DFT results

r²SCAN run on Ta2W3 (R-3m) finished: density = 18.31 g/cm³, mean distance to the nearest neighbour = 2.767 Å, lattice constant a = 4.543 Å, lattice constant c = 13.90 Å, mean distance from the Ta site to its 8 nearest neighbours = 2.785 Å
GGA-PBEsol run on cubic perovskite strontium ferrate(IV), uniaxial [001] strain of +4.5%, laterally clamped finished: net moment = 0.69 μB per atom [experimental value: unstrained SrFeO3 (Pm-3m): saturation moment per atom 0.7 μB (in a saturating field, 4 K, pulsed-field magnetization along [111])]
HSE run on RbTl2NbSe4 (I-42m) finished: theoretical smallest direct gap = 2.859 eV
HSE run on SrIn5 (F-43m) finished: theoretical band gap = 0.00 eV
MACE-MPA-0 (machine-learned potential) run on Zr2Cu4SiGe3 (Amm2) finished: energy of formation = -0.36 eV per atom
SevenNet-0 (machine-learned potential) run on MgCdZn2O4 (Cmmm) finished: volume = 10.9 Å³ per atom
GGA-PBEsol run on Ir3Ga2Al (P4/mmm), biaxial ε_∥ = +0.75%, (001) plane finished: volume = 13.7 Å³ per atom
PET-MAD-S 1.6+D3(BJ) (machine-learned potential) run on Fr2Li3I4Br (C2/m) finished: transverse speed of sound in a polycrystal = 1.287 km/s, elastic Debye temperature = 128.0 K